According to HSE, a N-for-Se substitution (N$_{Se}$) (site 4 of 7) in TiSn$_{3}$SSe$_{7}$ (P3m1, trigonal) (1 in every 28 substituted) has a theoretical largest gap near E$_{F}$ of 0.639 eV, a theoretical energy gap between occupied and unoccupied states of 0.639 eV, a total spin moment m$_{s}$ of the cell of 1 Bohr magnetons and a maximum local spin moment of 0.781 Bohr magnetons.

At the HSE06+D3(BJ) level, a neutral native Se interstitial (Se$_{i}$) in Hf$_{2}$SnSe$_{6}$ (C2/m, monoclinic) (27 atoms per supercell) shows a theoretical largest gap near E$_{F}$ of 0.335 eV and a theoretical energy gap between occupied and unoccupied states of 0.000 eV.

At the evGW@r2SCAN level, a neutral O interstitial in Cd3Zn5S2Te6 (Cm) (32-atom cell) shows a theoretical largest gap near E$_{F}$ of 1.725 eV and a theoretical energy gap between occupied and unoccupied states of 1.725 eV.

At the HSE level, a Lu-for-Mg substitution (Lu$_{Mg}$) in chalcopyrite magnesium silicon arsenide (I-42d, tetragonal) (1 in every 16 substituted) (remark: doubtful: the k-mesh, or the interpolation on it, may be too coarse) shows a theoretical largest gap near E$_{F}$ of 1.732 eV. When undoped MgSiAs2 (I-42d) is measured, the band gap is 1.83 eV.

At the r²SCAN level, the neutral P vacancy (V$_{P}$) in σ-nickel(II) pyrophosphate (44 atoms per supercell) (remark: not the ground state) shows a theoretical largest gap near E$_{F}$ of 0.300 eV and a theoretical energy gap between occupied and unoccupied states of 0.255 eV.

At the HSE06+D3(BJ) level, a P-for-Se substitution (P$_{Se}$) (site 2 of 3) in WMoSe$_{3}$Te (Pmm2, orthorhombic) (1 in every 12 substituted) shows a theoretical largest gap near E$_{F}$ of 0.602 eV and a theoretical energy gap between occupied and unoccupied states of 0.000 eV.

According to HSE, the neutral Rb vacancy (V$_{Rb}$) (site 1 of 3) in Rb$_{3}$BiF$_{6}$ (R3, rhombohedral) (30 atoms per supercell) has a theoretical largest gap near E$_{F}$ of 4.513 eV, a theoretical energy gap between occupied and unoccupied states of 1.570 eV, a total spin moment m$_{s}$ of the cell of 1 Bohr magnetons and a maximum local spin moment of 0.193 Bohr magnetons.

According to HSE, a Ge-for-Al substitution (Ge$_{Al}$) (next to 4 P) in ordered AlP$_{0.75}$As$_{0.25}$ (Pmm2, orthorhombic) (1 in every 16 substituted) (remark: doubtful: a missing or small moment may come from starting with too little spin, or none) has a theoretical largest gap near E$_{F}$ of 1.944 eV, a theoretical energy gap between occupied and unoccupied states of 0.000 eV, a total spin moment m$_{s}$ of the cell of 0.000 Bohr magnetons and a maximum local spin moment of 0.000 Bohr magnetons.

According to r2SCAN+rVV10, a neutral F interstitial (F$_{i}$) in Mg$_{2}$HgZnS$_{4}$ (P3m1, trigonal) (32 atoms per supercell) (remark: doubtful: the moment doesn't fit the electron count, so bands are partly filled on this k-mesh) has a theoretical largest gap near E$_{F}$ of 1.755 eV and a theoretical energy gap between occupied and unoccupied states of 0.000 eV.

At the M05-2X level, an As-for-S substitution (As$_{S}$) (5-fold site) in Ba$_{2}$SiO$_{2}$S$_{2}$ (P2$_{1}$/m, monoclinic) (1 in every 8 substituted) (remark: doubtful) shows a theoretical largest gap near E$_{F}$ of 3.816 eV.

At the HSE level, rhombohedral bismuth ferrite (R3c, rhombohedral) shows a theoretical largest gap near E$_{F}$ of 3.455 eV, a theoretical energy gap between occupied and unoccupied states of 3.455 eV and a maximum local spin moment of 4.065 Bohr magnetons. As measured, it has an ordered moment of 3.8 μB (for Fe, approximate).

According to r2SCAN0, InGaB$_{2}$N$_{4}$ (I-42m, tetragonal) has a theoretical largest gap near E$_{F}$ of 4.345 eV and a theoretical energy gap between occupied and unoccupied states of 4.345 eV.